Computed values

tetragonal In<sub>2</sub>CuCo<sub>2</sub> in I4/mmm, no. 139, uniaxial strain ∥ [100]: -1.2% / PBEsol+DMFT / largest long-lived d-shell local moment in the paramagnetic state 0.986 μ_B / maximum short-time (τ = 0) d-shell moment 1.611 μ_B / mass enhancement m*/m 3.083
monoclinic Y<sub>4</sub>PSe<sub>2</sub>Te in P2/m, no. 10 / WC / formation energy from the elements -1.74 eV per atom
tetragonal BiCaSe<sub>2</sub>F in P4/nmm, no. 129 / AM05 / computed band gap 0.66 eV
tetragonal dizinc titanate / DFT (PBEsol) / electron band mass 1.51 m₀
orthorhombic TiYNO<sub>2</sub> in I2<sub>1</sub>2<sub>1</sub>2<sub>1</sub>, no. 24 / DFT (PBEsol) / formation energy from the elements -2.82 eV per atom
orthorhombic HfAg<sub>2</sub>Cs<sub>2</sub>Se<sub>4</sub> in C222, no. 21 / DFT (PBEsol) / formation energy from the elements -0.99 eV per atom
tetragonal ZrAu<sub>3</sub>NaTe<sub>4</sub> in P-42m, no. 111, -1.2% isotropic strain within the (100) plane / HSE06 hybrid DFT / computed smallest valence-to-conduction band gap at the same k-point 1.431 eV / directionally averaged hole effective mass (harmonic mean) 0.524 m₀ / E<sub>strain</sub> 1.757 meV per atom / mean in-plane stress σ<sub>∥</sub> (positive = tensile) -0.772 GPa
A15 Cr<sub>3</sub>Ge / r2SCAN meta-GGA / a-axis lattice constant 4.539 Å / mass per unit volume 8.119 g/cm³ / mean NN distance 2.336 Å / shortest Ge–X distance (X in the first shell) 2.537 Å / d<sub>max</sub> from Ge to its first coordination shell 2.537 Å [lab value: a = 4.61 Å (cubic), density 7.28 g/cm³ (cubic)]
monoclinic C<sub>28</sub>H<sub>22</sub>O<sub>2</sub>S<sub>4</sub> in P2<sub>1</sub>/c, no. 14, at p = 2 GPa / DFT-LDA / computed smallest valence-to-conduction band gap at the same k-point 1.224 eV
Ga5AsSe4 in Immm / DFT (PBEsol) / near-Fermi-level density of states (DOS, window half-width ≈ 0.2 eV) 0.290 states/eV per atom
orthorhombic MgAsF<sub>5</sub> in Immm, no. 71 / AM05 / minimum optical phonon frequency ω<sub>min</sub> at the Γ point (imaginary modes negative) -216.8 cm⁻¹
tetragonal MoW<sub>4</sub>Nb<sub>3</sub> in P4/mmm, no. 123 / DFT (PBEsol) / mean atomic volume 16.2 Å3/atom
tetragonal Ni<sub>4</sub>Pt<sub>4</sub>Fe in I4/mmm, no. 139, uniaxial strain ∥ [100]: -0.8% / DFT (PBEsol) / c lattice constant 3.742 Å / mass per unit volume 15.64 g/cm³ / mean NN distance 2.498 Å / shortest Ni–X distance (X in the first shell) 2.501 Å / d<sub>max</sub> from Ni to its first coordination shell 2.711 Å / average lateral strain 0.246 %
tetragonal ordered BaMg<sub>2</sub>Zn<sub>0.5</sub>Cd<sub>0.5</sub>Ni in P4mm, no. 99, using the Ba<sub>2</sub>Mg<sub>4</sub>Au<sub>2</sub>ZnCd cell parameters / DFT (PBEsol) (remark: doubtful) / near-Fermi-level density of states (DOS, window half-width ≈ 0.4 eV) 0.691 states/eV per atom
triclinic C<sub>18</sub>H<sub>12</sub>CuS<sub>12</sub> in P-1, no. 2 / optB86b-vdW / near-Fermi-level density of states (DOS, window half-width ≈ 0.4 eV) 0.139 states/eV per atom
orthorhombic AlGa<sub>5</sub>P<sub>2</sub>As<sub>4</sub> in Pmm2, no. 25 / SCAN (remark: doubtful) / electron band mass 0.09 m₀
GaVO4 in C2/m / CHGNet 0.3.0+D3(BJ) (machine-learned potential) / minimum optical phonon frequency ω<sub>min</sub> at the Γ point (imaginary modes negative) 77.94 cm⁻¹
tetragonal SnCs<sub>2</sub>Cl<sub>4</sub>I<sub>2</sub> in I4/mmm, no. 139 / BLYP / computed band gap 0.92 eV
hexagonal HfZr<sub>4</sub>SiN<sub>2</sub> in P-6m2, no. 187, -1.2% isotropic strain within the (0001) plane / r2SCAN meta-GGA / near-Fermi-level density of states (DOS, window half-width ≈ 0.2 eV) 0.549 states/eV per atom / E<sub>strain</sub> 4.637 meV per atom / mean in-plane stress σ<sub>∥</sub> (positive = tensile) -3.711 GPa
tetragonal Au<sub>2</sub>ScO<sub>4</sub> in I4<sub>1</sub>/a, no. 88 / MACE-MPA-0 (machine-learned potential) / formation energy from the elements -1.36 eV per atom
orthorhombic ordered W<sub>0.75</sub>Mo<sub>0.25</sub>S<sub>2</sub> in Imm2, no. 44, at p = 8 GPa / GFN1-xTB (tight binding) / directionally averaged hole effective mass (harmonic mean) 0.536 m₀
cubic MnNi<sub>2</sub>Sb in Pm-3m, no. 221, -3.6% biaxial strain in (001), no Poisson relaxation / DFT (PBEsol) / net magnetic moment μ 1.02 Bohr magnetons per atom [lab value: unstrained MnNi2Sb (Fm-3m): saturation moment per atom 0.8175 μB (low-temperature magnetization)]
cubic AlPtNiTi in F-43m, no. 216 / DFT (PBEsol) / mean atomic volume 13.7 Å3/atom
tetragonal Au<sub>4</sub>SrSb<sub>4</sub> in I4/m, no. 87 / HSEsol / computed band gap 0.00 eV